Computed values

Crystal  Symmetry  System  Method  Remark  Average volume per atom [Å³ per atom]  experiment
Ti2AgAl3  P6_3/mmc, No. 194  -  PET-OMat-S (machine-learned potential)  -  16  -
Mo5S6  P-31c, No. 163  -  DFT-r2SCAN  -  15  -
As4S2TeSeCl4  Cm, No. 8  -  HSE06+D3  -  26  -
InAlSe3  Cmc2_1, No. 36  (010) plane strained biaxially by +3%  PET-OMAD-S+D3(BJ) (machine-learned potential)  -  25  -
Ba4IrS6  R-3c, No. 167  -  DFT-PBEsol  -  26  -
PtZrSe3Te  Pm, No. 6  -0.75% axial strain in the [001] direction  rev-vdW-DF2  -  24  -
SmNiRuGe2  I-4m2, No. 119  -  PET-OMat-S (machine-learned potential)  -  17  -
SrAl6Zn4  P-6m2, No. 187  -  vdW-DF-C09  -  18  -
In5AlN3P3  P3m1, No. 156  -  PET-OMAD-S (machine-learned potential)  -  19  -
TiGa7  Fm-3m, No. 225  (001) plane strained biaxially by -0.5%  DFT-PBEsol  -  16  -
MgLi2SiS4  Aem2, No. 39  -  DFT-r2SCAN  -  20  -
Pb5STe4  R-3m, No. 166  -  DFT-PBEsol  -  32  -
Sr3Bi2Se6  R-3m, No. 166  -  HSE06+D3  -  30  -
HfZr3N4  C2/m, No. 12  +1.5% axial strain in the [100] direction  DFT-r2SCAN  -  12  -
BaBiPS4  C2/m, No. 12  -  PET-OMAD-S (machine-learned potential)  -  25  -
Hg5Mg2S7  R-3m  -  SevenNet-l3i5 (machine-learned potential)  -  21  -
V3Ga  P6_3/mmc, No. 194  -  DFT-r2SCAN  -  14  -
MgCd4Zn3S8  P3m1, No. 156  -0.8% axial strain in the [0001] direction  DFT-r2SCAN  -  23  -
PbMoSe3Te  Pm  -  DFT (LDA)  -  24  -
C7H6Cl4N2O2  Cc, No. 9  at 4 GPa  HSE06+D3  -  11  C7H6Cl4N2O2 (Cc) at ambient pressure: volume 13.28 Å³/atom (295 K, diffraction)
orthorhombic LaTaO4  -  -  SevenNet-l3i5+D3(BJ) (machine-learned potential)  -  14  volume 13.70 Å³/atom (diffraction)
MnFe6  C2/m, No. 12  +1% axial strain in the [010] direction  DFT-r2SCAN  not the ground state; doubtful: it relaxed to a cell whose proportions differ from the given one's by over 8%  12  -
BeCu2PbSe4  C2, No. 5  -  MACE-MPA-0 (machine-learned potential)  -  23  -
Mn2Hg2SeTe3  Cm, No. 8  -  DFT-r2SCAN  -  32  -
LaCuO3  R-3c  +2% uniaxial strain along [11-20]  DFT-r2SCAN  -  12  unstrained LaCuO3 (R-3c): volume 11.54 Å³/atom (diffraction)
HfTi2CrC4  C2/m, No. 12  -  MACE-MPA-0 (machine-learned potential)  -  10  -
Co3Ge2Te2  R-3m, No. 166  -  MACE-MPA-0 (machine-learned potential)  doubtful: it relaxed to a cell whose proportions differ from the given one's by over 8%  17  -
Ca2N2S  C2/c, No. 15  at 4 GPa  DFT-PBEsol  -  16  -
CBr3F3Ge  C2/m, No. 12  -  r2SCAN+D3(BJ)  -  24  -
C4H6AuF6N2P  Pa-3  -  rVV10  -  11  volume 11.80 Å³/atom (90 K, diffraction)
Sr2RuSe4  I4/mmm, No. 139  -  DFT-r2SCAN  -  26  -
Co2PtNi  P4/mmm, No. 123  (001) plane strained biaxially by -0.8%  EAM (force field)  -  12  -